First-principles data

* B3 ZnO: PET-OMat-S (machine-learned potential) volume 12 Å³/atom; vs observed: ZnO (P63mc): volume = 11.90 Å³/atom (298 K, diffraction)
* AlScN2 (P3m1): SevenNet-l3i5 (machine-learned potential) volume 13 Å³/atom
* Al2B2N3P (P-6m2): optB88-vdW volume 15 Å³/atom
* NbTaCs2O6 (Pmm2), -1.2% biaxial strain in the (001) plane: r2SCAN volume 18 Å³/atom
* Bi3SbS6 (R3m): PBE+D3(BJ) volume 25 Å³/atom
* Fe3Cu (Cmmm): EAM (force field) volume 12 Å³/atom
* In2AuPtGe2 (R-3m), -0.8% uniaxial strain along [11-20]: PBE volume 22 Å³/atom
* Bi2Pt3 (P-3m1): PET-OMAD-S (machine-learned potential) volume 21 Å³/atom
* Ca3Zr3Sn2C2 (P-4m2), -1% biaxial strain in the (100) plane: SevenNet-0 (machine-learned potential) volume 21 Å³/atom
* Co3Pt3Fe2 (P4mm): MACE-MPA-0 (machine-learned potential) volume 13 Å³/atom
* cubic BaTiO3 (Pm-3m), +2% biaxial strain in the (001) plane: PBE volume 13 Å³/atom; vs observed: unstrained BaTiO3 (Pm-3m): volume = 12.86 Å³/atom (diffraction)
* Ga8SeS7 (P3m1): PET-OMAD-S+D3(BJ) (machine-learned potential) volume 21 Å³/atom
* Au3Ge (Fm-3m), at 10 GPa: PBEsol volume 17 Å³/atom
* monoclinic HfO2, -1.5% biaxial strain in the (010) plane: PET-MAD-S 1.6 (machine-learned potential) volume 11 Å³/atom; vs observed: unstrained HfO2 (P21/c): volume = 11.53 Å³/atom (diffraction)
* PtAu (P-6m2): PBEsol volume 16 Å³/atom
* SiGe (P-3m1): GFN1-xTB (tight binding) volume 23 Å³/atom